formula & space group & system & theory & remark & result & lab value \\
\hline
chromium niobate & #65 & uniaxial [010] strain of +2.25% & WC & - & N(E) within ~0.2 eV of E$_F$ 0.182 states/eV per atom; spin polarisation in the vicinity of the Fermi level 90.94 %; highest spin magnetic moment among all atomic sites 2.520 μ_B & - \\
silver germanide Ag$_5$Ge$_2$ & #166 & - & MACE-MPA-0 (machine-learned potential) & - & Hill shear modulus 15.22 GPa; VRH-averaged elastic modulus E 42.63 GPa; elastic stiffness constant C$_{11}$ 105.7 GPa; elastic stiffness constant C$_{12}$ 68.31 GPa; elastic stiffness constant C$_{13}$ 49.27 GPa; elastic stiffness constant C$_{33}$ 101.4 GPa & - \\
iron gallium aluminum boride Fe$_4$GaAlB$_4$ & #65 & in the ferromagnetic phase & DFT-PBEsol & - & magnetic moment per atom 0.51 μ_B/atom & - \\
Sb$_2$Os$_2$O$_7$ & #227 & - & SevenNet-0 (machine-learned potential) & - & Hill shear modulus 69.75 GPa; VRH-averaged elastic modulus E 188.8 GPa; elastic stiffness constant C$_{11}$ 296.5 GPa; elastic stiffness constant C$_{12}$ 173.6 GPa; elastic stiffness constant C$_{44}$ 75.88 GPa; Hill-averaged Poisson ratio 0.353 & - \\
copper indium fluoride CuInF$_4$ & #166 & - & SevenNet-0 (machine-learned potential) & - & volume 12.8 Å³/atom & - \\
Ta6O & C2/m & -1% biaxial strain in the (001) plane & DFT-PBEsol & - & lattice parameter a 4.801 Å; cell parameter along the b axis 9.495 Å; cell parameter along the c axis 4.894 Å; volumetric mass density 16.49 g/cc; avg. NN distance r$_{NN}$ 2.157 Å; shortest Ta nearest-neighbour distance 2.051 Å & - \\
ScInSi$_2$O$_7$ & #5 & +1% (001) biaxial strain & DFT-PBEsol & - & ΔE vs. the undeformed cell 1.417 meV atom⁻¹; average in-plane stress (σ$_{xx}$ + σ$_{yy}$)/2 (tensile > 0) 2.132 GPa & - \\
magnesium cadmium zinc selenide MgCd$_2$ZnSe$_4$ & #44 & - & DFT-PBEsol & - & volume 26.2 Å³/atom & - \\
Sn$_2$S$_3$Se & #26 & - & PBE+D3(BJ) & - & volume 23.4 Å³/atom & - \\
lithium niobate & #221 & - & vdW-DF-C09 & - & volume 12.2 Å³/atom & LiNbO3 (R3c): volume 10.55 Å³/atom (diffraction) \\
GeSiN$_2$O & #4 & - & GW (G0W0 from PBEsol) & - & computed bandgap 5.75 eV & - \\
Zn$_3$SSe$_2$ & #119 & - & DFT-PBEsol & - & heat of formation -0.71 eV/atom & - \\
AlBN$_2$ & #146 & - & PBE+D3(BJ) & - & electron effective mass m* 0.49 m_0 & - \\
AlB$_7$N$_8$ & #8 & +2% (001) biaxial strain & GFN1-xTB (tight binding) & - & ΔE vs. the undeformed cell 12.18 meV atom⁻¹; average in-plane stress (σ$_{xx}$ + σ$_{yy}$)/2 (tensile > 0) 14.50 GPa & - \\
Hf$_3$ZrC$_3$O & #47 & - & DFT-PBE & - & N(E) within ~0.2 eV of E$_F$ 0.202 states/eV per atom & - \\
CdSnPAs & R3m & - & PBE+D3(BJ) & doubtful: it includes the strain energy of another functional's geometry & heat of formation -0.04 eV/atom & - \\
Al2GaSb2As & P3m1 & - & PBE+D3(BJ) & - & heat of formation -0.15 eV/atom & - \\
hafnium titanium niobium carbide HfTi$_4$NbC$_6$ & #156 & - & DFT-r2SCAN & - & volume 10.8 Å³/atom & - \\
gamma-Nb4N3 & I4/mmm & +3% biaxial strain in the (001) plane & DFT-PBEsol & - & N(E) within ~0.2 eV of E$_F$ 0.429 states/eV per atom; ΔE vs. the undeformed cell 41.90 meV atom⁻¹; average in-plane stress (σ$_{xx}$ + σ$_{yy}$)/2 (tensile > 0) 17.90 GPa & - \\
Sc3InN4 & Pm-3m & at 10 GPa & DFT-r2SCAN & - & computed bandgap 0.70 eV & - \\
BaSnO2S & P4/mmm & - & DFT-PBEsol & - & volume 17.8 Å³/atom & - \\
CoNiAl2 & Pmn21 & - & r2SCAN+rVV10 & - & N(E) within ~0.2 eV of E$_F$ 0.626 states/eV per atom & - \\
Hg$_6$S$_2$SeTe$_3$ & #8 & -1% (001) biaxial strain & DFT (LDA) & - & lattice parameter a 16.01 Å; cell parameter along the b axis 4.331 Å; cell parameter along the c axis 10.53 Å; volumetric mass density 8.167 g/cc; avg. NN distance r$_{NN}$ 2.608 Å; shortest Se nearest-neighbour distance 2.625 Å & - \\
indium gallium phosphide InGaP$_2$ & #156 & strained +4.5% in shear between [11$\bar{2}$0] and [1$\bar{1}$00] & GFN1-xTB (tight binding) & without LO-TO splitting & highest optical phonon frequency at Γ 342 cm^-1 & unstrained InGaP2 (alloy, F-43m): highest zone-centre phonon 372 cm⁻¹ (infrared transmission) \\
GeHf$_3$C$_3$Sn & #156 & - & DFT-r2SCAN & doubtful: it includes the strain energy of another functional's geometry & heat of formation 0.01 eV/atom & - \\
cubic Ag2O & Pn-3m & - & DFT-PBEsol & - & volume 17.3 Å³/atom & volume 17.98 Å³/atom (diffraction) \\
PtTe2 & P-3m1 & - & rev-vdW-DF2 & - & volume 25.1 Å³/atom & volume 24.43 Å³/atom (diffraction) \\
cesium rubidium manganese chloride CsRbMnCl$_4$ & #107 & in the ferromagnetic phase & PBE0 & - & magnetic moment per atom 0.71 μ_B/atom & - \\
zinc metatitanate & #74 & - & CHGNet 0.3.0 (machine-learned potential) & - & volume 10.5 Å³/atom & - \\
Cs$_2$ClBr & #12 & +1.6% (001) biaxial strain & DFT-PBE & - & electron effective mass m* 0.41 m_0 & - \\
lanthanum oxytelluride & #139 & -2% (001) biaxial strain & PET-OMat-S (machine-learned potential) & - & ΔE vs. the undeformed cell 8.661 meV atom⁻¹; average in-plane stress (σ$_{xx}$ + σ$_{yy}$)/2 (tensile > 0) -3.176 GPa & - \\
YCl & Pm-3m & - & r2SCAN+D3(BJ) & - & volume 20.2 Å³/atom & - \\